{"formula": "HfGeSi4N8", "sg": "Pm", "xc": "GGA-PBEsol", "density [g/cc]": 4.822, "average distance from each atom to its closest neighbor [Å]": 1.761, "lattice parameter a [Å]": 7.803, "b lattice parameter [Å]": 3.015, "lattice parameter c [Å]": 7.827, "∠(a, c) of the conventional cell [degrees]": 117.2}
{"formula": "Cd3Zn3Se3TeS2", "sg": "Cm", "xc": "GGA-PBEsol", "density [g/cc]": 5.377, "average distance from each atom to its closest neighbor [Å]": 2.459, "lattice parameter a [Å]": 7.102, "b lattice parameter [Å]": 12.32, "lattice parameter c [Å]": 7.185, "∠(a, c) of the conventional cell [degrees]": 109.1}
{"formula": "chalcopyrite magnesium germanium arsenide", "xc": "r²SCAN", "density [g/cc]": 4.158, "average distance from each atom to its closest neighbor [Å]": 2.482, "lattice parameter a [Å]": 5.957, "lattice parameter c [Å]": 11.11, "average nearest-neighbor distance around Mg (CN = 4) [Å]": 2.612}
{"formula": "CrFeNi4S8", "sg": "F-43m", "xc": "GGA-PBEsol", "density [g/cc]": 4.932, "average distance from each atom to its closest neighbor [Å]": 2.153, "lattice parameter a [Å]": 9.309, "average nearest-neighbor distance around Fe (CN = 4) [Å]": 2.101, "average nearest-neighbor distance around Cr (CN = 4) [Å]": 2.106}
{"formula": "ReWMo2P4As4", "sg": "P1", "xc": "GGA-PBEsol", "density [g/cc]": 8.783, "average distance from each atom to its closest neighbor [Å]": 2.356, "lattice parameter a [Å]": 5.922, "b lattice parameter [Å]": 6.074, "lattice parameter c [Å]": 6.076, "average nearest-neighbor distance around W (CN = 7) [Å]": 2.523}
{"formula": "Sr6GaBiO2", "sg": "P4/mmm", "xc": "r²SCAN", "density [g/cc]": 5.140, "average distance from each atom to its closest neighbor [Å]": 2.763, "lattice parameter a [Å]": 5.128, "lattice parameter c [Å]": 10.28, "average nearest-neighbor distance around Sr (CN = 2) [Å]": 2.571}
{"formula": "ScAlN2", "sg": "P-4m2", "xc": "GGA-PBEsol", "density [g/cc]": 3.382, "average distance from each atom to its closest neighbor [Å]": 1.966, "average nearest-neighbor distance around Al (CN = 4) [Å]": 1.932, "average nearest-neighbor distance around Sc (CN = 4) [Å]": 2.067}
{"formula": "CuPtAl6", "sg": "P4/mmm", "xc": "GGA-PBE", "density [g/cc]": 5.751, "average distance from each atom to its closest neighbor [Å]": 2.754, "average nearest-neighbor distance around Cu (CN = 12) [Å]": 2.763, "average nearest-neighbor distance around Pt (CN = 12) [Å]": 2.796}
{"formula": "SnGe2S4O2", "sg": "P1", "xc": "r²SCAN", "density [g/cc]": 3.581, "average distance from each atom to its closest neighbor [Å]": 1.990, "lattice parameter a [Å]": 5.601, "b lattice parameter [Å]": 5.878, "lattice parameter c [Å]": 6.769, "average nearest-neighbor distance around O (CN = 2) [Å]": 1.824}
{"formula": "corundum-type indium(III) oxide", "sg": "R-3c", "observed": "density = 7.3115 g/cm³ (α, corundum), a = 5.483, c = 14.493 Å (powder XRD)", "xc": "GGA-PBEsol", "density [g/cc]": 7.209, "average distance from each atom to its closest neighbor [Å]": 2.133, "lattice parameter a [Å]": 5.518, "lattice parameter c [Å]": 14.55, "average nearest-neighbor distance around In (CN = 6) [Å]": 2.197}
{"formula": "Au2Pb", "sg": "I41/amd", "xc": "r²SCAN", "density [g/cc]": 15.35, "average nearest-neighbor distance around Pb (CN = 16) [Å]": 3.371}
{"formula": "In3Sn", "sg": "I4/mmm", "xc": "GGA-PBE", "density [g/cc]": 6.942, "average distance from each atom to its closest neighbor [Å]": 3.392, "lattice parameter a [Å]": 4.816, "lattice parameter c [Å]": 9.553, "average nearest-neighbor distance around In (CN = 12) [Å]": 3.396, "average nearest-neighbor distance around Sn (CN = 12) [Å]": 3.396}
{"formula": "MgCd3O4", "sg": "Pm-3m", "xc": "GGA-PBEsol", "density [g/cc]": 7.136, "average distance from each atom to its closest neighbor [Å]": 2.313, "lattice parameter a [Å]": 4.626, "average nearest-neighbor distance around Mg (CN = 6) [Å]": 2.313, "average nearest-neighbor distance around Cd (CN = 6) [Å]": 2.313}
{"formula": "antimony(III) oxide", "sg": "P21/c", "observed": "Sb2O3 (phase not stated): density = 5.75 g/cm³ (powder)", "xc": "PBE+D3(BJ)", "density [g/cc]": 5.603, "average distance from each atom to its closest neighbor [Å]": 2.008, "lattice parameter a [Å]": 4.222, "b lattice parameter [Å]": 14.40, "lattice parameter c [Å]": 7.036, "∠(a, c) of the conventional cell [degrees]": 126.1}
{"formula": "Na4Au2SbAs", "sg": "Amm2", "xc": "GGA-PBE", "density [g/cc]": 5.686, "average distance from each atom to its closest neighbor [Å]": 2.830, "lattice parameter a [Å]": 5.947, "b lattice parameter [Å]": 9.161, "lattice parameter c [Å]": 7.317, "average nearest-neighbor distance around Sb (CN = 2) [Å]": 2.695}
{"formula": "NaLiTaNbO6", "sg": "R3", "xc": "GGA-PBEsol", "density [g/cc]": 5.554, "average distance from each atom to its closest neighbor [Å]": 1.977, "lattice parameter a [Å]": 5.281, "lattice parameter c [Å]": 14.85, "average nearest-neighbor distance around Nb (CN = 3) [Å]": 1.905, "average nearest-neighbor distance around Ta (CN = 3) [Å]": 1.905}